Calculated properties

At the HSE06+D3 level, HgZnCl4 (P-42c, #112) shows a calculated minimum vertical gap between the valence and conduction bands of 3.93 eV and a ρ_calc of 4.30 g/cm^3.
At the HSE level, Cs2Zn(N3)4 (Pca21, #29) shows a calculated minimum vertical gap between the valence and conduction bands of 5.31 eV.
At the HSE level, PSeBr (P21/c, #14) shows a calculated minimum vertical gap between the valence and conduction bands of 2.80 eV.
According to HSE, Zn2Ge2SbP3 (C2, #5) has a calculated minimum vertical gap between the valence and conduction bands of 1.42 eV, a ρ_calc of 4.63 g/cm^3 and an E_hull (compound itself excluded from the hull) of 44 meV atom⁻¹.
At the HSE level, KInCl2 (Cmcm, #63) shows a calculated minimum vertical gap between the valence and conduction bands of 2.33 eV.
According to HSE, KLiTe (P4/nmm, #129) has a calculated minimum vertical gap between the valence and conduction bands of 3.28 eV, a ρ_calc of 3.21 g/cm^3 and an E_hull (compound itself excluded from the hull) of -49 meV atom⁻¹.
According to HSE, NaIrSeS (P3m1, #156) has a calculated minimum vertical gap between the valence and conduction bands of 2.15 eV.
According to HSE, hilgardite-1A (Ca2B5O9Cl·H2O) (P1, #1) has a calculated minimum vertical gap between the valence and conduction bands of 7.07 eV.
According to HSE, CsKLiGaF6 (F-43m, #216) has a calculated minimum vertical gap between the valence and conduction bands of 8.27 eV.
At the vdW-DF-cx level, KBaTeBr (P3m1) shows a calculated minimum vertical gap between the valence and conduction bands of 1.52 eV.
According to HSE, Sr3Al2N4 (Pnna, #52) has a calculated minimum vertical gap between the valence and conduction bands of 3.08 eV.
At the HSE level, CsAg2VO4 (I-42m, #121) shows a calculated minimum vertical gap between the valence and conduction bands of 3.13 eV.
According to HSE, CsBrF4 (C2/m) has a calculated minimum vertical gap between the valence and conduction bands of 5.60 eV, a ρ_calc of 3.71 g/cm^3 and an E_hull (compound itself excluded from the hull) of 10 meV atom⁻¹.
At the GGA-PBE level, K2ICl3 (R-3m, #166) shows a calculated minimum vertical gap between the valence and conduction bands of 2.00 eV.
At the r²SCAN level, Cd2ZnGe3O9 (P-3) shows a calculated minimum vertical gap between the valence and conduction bands of 2.63 eV.
At the HSE level, Cd2Ti3O8 (C2/m, #12) shows a calculated minimum vertical gap between the valence and conduction bands of 4.24 eV.
At the HSE level, BiSb(PO4)2 (Pm) shows a calculated minimum vertical gap between the valence and conduction bands of 5.50 eV.
At the HSE level, Ba2ScPaO6 (Fm-3m, #225) shows a calculated minimum vertical gap between the valence and conduction bands of 5.48 eV.
At the HSE level, Pb2ScTaO6 (R3) shows a calculated minimum vertical gap between the valence and conduction bands of 4.08 eV.
At the r2SCAN+rVV10 level, InGaS3 (P3m1, #156) shows a calculated minimum vertical gap between the valence and conduction bands of 1.51 eV. Measurements on InGaS3 (P61) find a band gap of 2.73 eV (imaging spectroscopic ellipsometry).
According to HSE, CoZrCl7 (C2/m, #12) has a calculated minimum vertical gap between the valence and conduction bands of 3.34 eV.
At the HSE level, LiTlTe2 (I-42d, #122) shows a calculated minimum vertical gap between the valence and conduction bands of 1.43 eV.
At the HSE level, TaNbO4Cl2 (P21/m, #11) shows a calculated minimum vertical gap between the valence and conduction bands of 3.19 eV.
At the HSE06+D3 level, ZrSe2 (P-3m1, #164) shows a calculated minimum vertical gap between the valence and conduction bands of 1.56 eV, a ρ_calc of 5.81 g/cm^3 and an E_hull (compound itself excluded from the hull) of -86 meV atom⁻¹. Measurements on it find a smallest direct gap of 1.61 eV and a density of 5.48 g/cm³ (hexagonal).